{"formula": "orthorhombic ordered Mg0.25Cd0.75S0.5Se0.5", "sg": "Amm2", "case": "(010) biaxial strain, ε = +1.2%", "xc": "revPBE+D3(BJ)", "hole mass (harmonic mean over directions) [m_e]": 0.335}
{"formula": "tetragonal ZrGeO4", "sg": "I-4m2", "case": "(110) biaxial strain, ε = -1.5%", "xc": "rigid-ion Morse (force field)", "remark": "doubtful: it relaxed to a cell whose proportions differ from the given one's by over 8%", "volume [Å³/atom]": 12.1, "lab value": "unstrained ZrGeO4 (I41/a): volume = 10.41 Å³/atom (diffraction)"}
{"formula": "trigonal Ga2AlBN4", "sg": "P3m1", "xc": "r²SCAN", "hole mass (harmonic mean over directions) [m_e]": 0.623}
{"formula": "tetragonal ZnF2", "case": "+1.6% strain along [100], no Poisson relaxation", "xc": "PBEsol", "energy relative to the unstrained cell [meV/atom]": 0.682, "uniaxial stress, positive in tension [GPa]": 1.971}
{"formula": "MoTe2", "case": "two-dimensional structure", "xc": "AM05", "ionization potential [eV]": 4.79}
{"formula": "2H-CuGaO2", "case": "(0001) biaxial strain, ε = +3%", "xc": "PBEsol", "electron effective mass [m_e]": 0.45}
{"formula": "TiVO4", "sg": "Pc", "case": "+1.5% biaxial strain in the (001) plane", "xc": "PBE", "lattice constant a [Å]": 5.576, "lattice constant b [Å]": 4.680, "lattice constant c [Å]": 5.425, "density [g/cm³]": 4.230, "mean distance to the nearest neighbour [Å]": 1.848, "shortest distance from V to its first shell of neighbours [Å]": 1.837}
{"formula": "hexagonal LaRu3SiSb", "sg": "P-6m2", "case": "-0.8% uniaxial deformation along [1-100]", "xc": "PET-OMAD-S (machine-learned potential)", "energy relative to the unstrained cell [meV/atom]": 0.474, "uniaxial stress, positive in tension [GPa]": -1.185}
{"formula": "monoclinic In6Al2N7P", "sg": "Cm", "xc": "PBE", "computed band gap [eV]": 0.00}
{"formula": "ordered In0.5Ga0.5Se", "case": "two-dimensional structure, at the lattice parameters of InGaS2", "xc": "PBE0@PBE", "remark": "doubtful", "ionization potential [eV]": 6.16}
{"formula": "tetragonal ordered Hf0.75Zr0.25O2", "sg": "P-42m", "case": "(001) biaxial strain, ε = -0.75%", "xc": "PBE", "volume [Å³/atom]": 11.3}
{"formula": "tetragonal MoRu", "sg": "P4/mmm", "xc": "MACE-MPA-0 (machine-learned potential)", "volume [Å³/atom]": 15.0}
{"formula": "tetragonal Fe8Co7Ni", "sg": "P4/mmm", "xc": "PET-OMat-S (machine-learned potential)", "volume [Å³/atom]": 11.5}
{"formula": "tetragonal Fe6PtGa", "sg": "P4/mmm", "xc": "PBE", "lattice constant a [Å]": 3.724, "lattice constant c [Å]": 7.279, "density [g/cm³]": 9.868, "mean distance to the nearest neighbour [Å]": 2.585}
{"formula": "tetragonal ordered PbHf0.5Zr0.5O3", "sg": "I4mm", "case": "(110) biaxial strain, ε = +1%", "xc": "r²SCAN", "energy relative to the unstrained cell [meV/atom]": 2.156, "mean in-plane stress, positive in tension [GPa]": 2.595}
{"formula": "cubic Mg3Sc", "sg": "Pm-3m", "xc": "CHGNet 0.3.0 (machine-learned potential)", "volume [Å³/atom]": 23.1}